First-principles data

With MACE-MPA-0 (machine-learned potential), we obtain for InGa3P3Sb (R3m) (remark: without LO-TO splitting) a highest-frequency Γ mode without LO–TO splitting of 350 cm⁻¹.

Calculations on 1T-PdSe2 (external pressure of 15 GPa) with HSE12s (remark: without LO-TO splitting) yield a highest-frequency Γ mode without LO–TO splitting of 267 cm⁻¹. When PdSe2 (orthorhombic puckered pentagonal layered, Pbca) at ambient pressure is measured, the highest zone-centre phonon is 271.5 cm⁻¹ (300 K, Raman).

Calculations on CdHfO3 (Cmcm) (constrained to the CaHfO3 lattice) with DFT-PBEsol (remark: without LO-TO splitting) yield a highest-frequency Γ mode without LO–TO splitting of 679 cm⁻¹.

Calculations on alpha-quartz GeO2 (P3121) (+1.5% biaxial strain in the (0001) plane) with r2SCAN+D3(BJ) (remark: without LO-TO splitting) yield a highest-frequency Γ mode without LO–TO splitting of 946 cm⁻¹. Experiment gives unstrained GeO2 (P3121) a highest zone-centre phonon of 960 cm⁻¹ (Raman).

Calculations on As2OSeS (P1) (-0.8% (010) biaxial strain) with PET-MAD-S 1.6+D3(BJ) (machine-learned potential) (remark: without LO-TO splitting) yield a highest-frequency Γ mode without LO–TO splitting of 700 cm⁻¹.

With PET-OMAD-S (machine-learned potential), we obtain for TlPSSe2 (Immm) (constrained to the CsPSSe2 lattice) (remark: without LO-TO splitting) a highest-frequency Γ mode without LO–TO splitting of 498 cm⁻¹.

With DFT-HSE06, we obtain for InGeSb2 (R-3m) (remark: without LO-TO splitting) a highest-frequency Γ mode without LO–TO splitting of 130 cm⁻¹.

Calculations on ordered Cd0.2Zn0.8S (R3m) (shear strain of +1.8% between the [0001] and [11-20] directions) with DFT-PBEsol (remark: without LO-TO splitting) yield a highest-frequency Γ mode without LO–TO splitting of 343 cm⁻¹.

With DFT-r2SCAN, we obtain for SiO2 (P2_1/c) ((100) in-plane biaxial strain of +1.5%, no out-of-plane cell relaxation) (remark: without LO-TO splitting) a highest-frequency Γ mode without LO–TO splitting of 1209 cm⁻¹. Experimentally, unstrained SiO2 (P42/mnm) has a highest zone-centre phonon of 966.2 cm⁻¹ (Raman).

With DFT-PBEsol, we obtain for TiCo4Ga (F-43m) (constrained to the LuCo4Ga lattice) (remark: doubtful; without LO-TO splitting) a highest-frequency Γ mode without LO–TO splitting of 345 cm⁻¹.

Calculations on Pd3IrGeSi3 (R3) with DFT-r2SCAN (remark: without LO-TO splitting) yield a highest-frequency Γ mode without LO–TO splitting of 277 cm⁻¹.

Calculations on SrSWO6 (P3) with DFT-r2SCAN (remark: without LO-TO splitting) yield a highest-frequency Γ mode without LO–TO splitting of 1010 cm⁻¹.

With DFT-PBEsol, we obtain for PdTl2F6 (Fm-3m) (uniaxial strain ε = -0.75% along [110]) (remark: without LO-TO splitting) a highest-frequency Γ mode without LO–TO splitting of 586 cm⁻¹.

Calculations on Cu2HgGeS2Te2 (Fmm2) (+0.8% (010) biaxial strain) with DFT-PBEsol (remark: without LO-TO splitting) yield a highest-frequency Γ mode without LO–TO splitting of 298 cm⁻¹.

Calculations on CSi3 (P-6m2) with DFT-PBEsol (remark: without LO-TO splitting) yield a highest-frequency Γ mode without LO–TO splitting of 740 cm⁻¹.

Calculations on CdP4 (P2_1/c) with PET-OMAD-S (machine-learned potential) (remark: without LO-TO splitting) yield a highest-frequency Γ mode without LO–TO splitting of 460 cm⁻¹.